First-principles data

r2SCAN gives β-ZrSi [Cmcm] a cell volume per atom of 18 Å^3/atom. In the lab, it shows a volume of 17.49 Å³/atom (diffraction).

HSE06 predicts that NbAs [R3m] (on the lattice of ZrAs) has a calculated energy gap of 0.0 eV. Measurements on unstrained NbAs (I41md) find a band gap of 0 eV (a metal, no gap).